Computed values

Au2 Br1 Cl1 (C2/m, #12) by hybrid DFT (HSE06) -> computed band-gap energy 2.47 eV
O4 P1 Tl1 (I-4, #82) by hybrid DFT (HSE06) -> computed band-gap energy 2.99 eV
Cs1 Cu2 Sb1 (Fd-3m, #227) by HSEsol -> computed band-gap energy 1.66 eV
Cs2SiCl6 (Fm-3m) by hybrid DFT (HSE06) -> computed band-gap energy 4.61 eV
Li1 O4 Sc1 Sn1 (Imma, #74) by DFT (r2SCAN) -> computed band-gap energy 3.54 eV
Tl3YBr6 (P21/c) by an optimally tuned hybrid with spin-orbit coupling -> computed band-gap energy 4.93 eV
Au2 Hg1 S2 (Cmce, #64) by hybrid DFT (HSE06) -> computed band-gap energy 2.57 eV
Sb2O5 (C2/c) by hybrid DFT (HSE06) -> computed band-gap energy 2.40 eV [expt.: Sb2O5 (phase not stated): band gap 3.0 eV (anodic passive film on the metal)]
Ba5 K2 Sb4 (P-42m, #111) by hybrid DFT (HSE06) -> computed band-gap energy 1.65 eV
Ce2 Co2 Zn1 (Cmce, #64) by DFT (r2SCAN) -> computed band-gap energy 0.00 eV
Hf3 N5 Sc1 (Cm, #8) by an optimally tuned hybrid with spin-orbit coupling -> computed band-gap energy 1.96 eV
Ca2 F4 Sb1 (R-3m, #166) by DFT (r2SCAN) -> computed band-gap energy 0.82 eV
CaAlF5 (C2221) by hybrid DFT (HSE06) -> computed band-gap energy 9.60 eV
Cs3Fe2O3F3 (Cm) by r2SCAN+U -> computed band-gap energy 3.47 eV
Hg3 Rh2 S6 (C2/m, #12) by r2SCAN+rVV10 -> computed band-gap energy 0.72 eV
Zr2Fe3Co (R-3m) by DFT (PBE) -> computed band-gap energy 0.00 eV
NaAl(SO4)2 (C2) by hybrid DFT (HSE06) -> computed band-gap energy 7.35 eV
Be7 Ni2 Ti3 (R-3m, #166) by DFT (r2SCAN) -> computed band-gap energy 0.00 eV
Au2 Tm1 (Imma, #74) by DFT (PBE) (remark: 4f levels left out) -> computed band-gap energy 0.00 eV
Cr2 Li2 O11 Si2 (P1, #1) by DFT (r2SCAN) -> computed band-gap energy 2.87 eV
2H-BaMnO3 (P6_3/mmc, #194) by hybrid DFT (HSE06) -> computed band-gap energy 3.98 eV
B3 H8 K1 (Cmcm, #63) by GW (G0W0 from r2SCAN) -> computed band-gap energy 9.03 eV
Ca1 Mn1 O6 Tc2 (R3, #146) by DFT (r2SCAN) -> computed band-gap energy 1.27 eV
elpasolite Rb2NaAlF6 (Fm-3m) by DFT (r2SCAN) -> computed band-gap energy 8.15 eV
Be2 Ca1 N2 (I4/mcm, #140) by HSEsol -> computed band-gap energy 3.66 eV
Br1 Se1 Ta1 (C2/m, #12) by hybrid DFT (HSE06) -> computed band-gap energy 0.84 eV
N2 Nb1 Ti2 (Immm, #71) by DFT (r2SCAN) -> computed band-gap energy 0.00 eV
C2H6OSe (P-1, #2) by r2SCAN+D4 -> computed band-gap energy 4.18 eV
Al1 Li1 Se2 (I-42d, #122) by hybrid DFT (HSE06) -> computed band-gap energy 3.97 eV [expt.: Al1 Li1 Se2 (Pna21): band gap 3.6 eV (powder, optical band gap)]
Fr4 S5 Sn2 (Cm, #8) by hybrid DFT (HSE06) -> computed band-gap energy 2.95 eV
Co2 O10 P3 (P2_1/m, #11) by r2SCANh -> computed band-gap energy 0.92 eV
Be1 Cd1 N3 P1 (Cc, #9) by HSEsol -> computed band-gap energy 3.55 eV